Calculated properties

AlInN5Sc3 (I4mm), (110) surface plane, film 6.7 angstroms in thickness | PBEsol | mean nearest-neighbor separation 2.112 Å | distance between the top and bottom atomic planes of the slab 4.671 Å | closest atom–atom distance 1.930 Å
alpha-CdO4S | PBEsol | computed bandgap energy 3.27 eV
Sn2GeSi (R3m), (11-20) surface, 6.4 Å film, hydrogen-capped | r2SCAN | valence band maximum below the vacuum level 4.88 eV
Al2GeO7Si (Cm), (010) surface plane, film 7.9 angstroms in thickness | PBEsol | E_vac − E_CBM 4.53 eV
AlCdInO4 (R3m) | PBEsol0 | computed maximum gap around the Fermi energy 3.083 eV | computed energy gap between occupied and unoccupied states 3.083 eV
Ga2Y (P6/mmm), (11-20) surface plane, film 12.7 angstroms in thickness | PBEsol | electron work function 4.34 eV
ordered Sn0.125Si0.875C (F-43m), point defect V_C^{×} (next to 3 Si and 1 Sn), 32-atom supercell, referenced to the pure elements | MACE-MPA-0 (machine-learned potential) | energy of formation 1.61 eV
HfO10Sc2Y2Zr (Cm) | SevenNet-0 (machine-learned potential) | G_VRH 51.44 GPa | aggregate Young's modulus Y (VRH) 138.3 GPa | highest phonon frequency at q = 0 for the cell used in the calculation 714.7 cm-1 | formation energy referenced to the Amm2 phases of Y4HfZrO10 and Sc4HfZrO10 11.99 meV atom⁻¹ | VRH Poisson's ratio 0.345 | v_L (polycrystal) 6.681 km/s
Bi2In2Ni3 (C2/m), (001) surface plane, film 15.4 angstroms in thickness | vdW-DF-C09 | surface energy per unit area 1.13 J/m2
Ba2O6TiZr (Fm-3m) | r2SCAN | ΔE_f -3.51 eV atom⁻¹
NiPt5Si3 (Amm2), (010) surface plane, film 22.5 angstroms in thickness | PBE | electron work function 5.20 eV
MoTaZr (Cmmm), (010) surface plane, film 6.9 angstroms in thickness | RPBE | DOS within ~0.2 eV of E_F 1.533 states/eV per atom
CuAu-ordered AlGaAs2 (P-4m2) | HSE06 | computed bandgap energy 1.69 eV
BrCl2Na3 (I4/mmm), point defect V_Cl^{×}, 30 atoms/cell | WC | computed maximum gap around the Fermi energy 3.537 eV | computed energy gap between occupied and unoccupied states 0.225 eV
BGaSb2 (P-4m2), point defect B_i^{×}, 32-atom supercell, referenced to the pure elements | BLYP (remark: doubtful: it includes the strain energy of another functional's geometry) | energy of formation 2.39 eV
BGaNSb (P3m1), (11-20) surface plane, film 3.4 angstroms in thickness | PBEsol | mean nearest-neighbor separation 1.728 Å | distance between the top and bottom atomic planes of the slab 2.686 Å | closest atom–atom distance 1.396 Å
SSeW (P-6m2), point defect N_Se, 1 of 8 replaced | PBEsol (remark: doubtful: it includes the strain energy of another functional's geometry) | ΔE_sub 0.44 eV
La5YO9 (P3m1), Zr substituting for La (site 4 of 5), 1 in 15 | vdW-DF (remark: doubtful: the moment doesn't fit the electron count, so bands are partly filled on this k-mesh) | net μ_spin per cell 0.750 μB | largest local magnetic moment (spin contribution) 0.127 μB
InAlNSb (P3m1), neutral Al vacancy, 36-atom cell | PBEsol | mean outward relaxation of the nearest neighbours around the defect 0.034 Å | max. displacement of host atoms 0.441 Å
MnPS3 (C2/m) | rev-vdW-DF2 | a 5.995 Å | lattice constant b 10.40 Å | c-axis length 6.695 Å; vs experimental value: a = 6.077, b = 10.55, c = 6.805 Å (monoclinic layered, powder XRD, on the paper's own axes)
As2CaGa2 (R-3m), (11-20) surface plane, film 8.1 angstroms in thickness | r2SCAN | valence band maximum below the vacuum level 3.86 eV
Te (P3_121), (0001) surface plane, film 10.0 angstroms in thickness | r2SCAN | mean nearest-neighbor separation 2.761 Å | distance between the top and bottom atomic planes of the slab 7.032 Å | closest atom–atom distance 2.669 Å
PtCu4 (Immm), (001) surface, 13.0 Å film | PBE | computed bandgap energy 0.00 eV
HfZrSn2Se8, sheet | PBE | mixing energy relative to isostructural ZrSnSe4 and HfSnSe4 sheets 0.002 meV atom⁻¹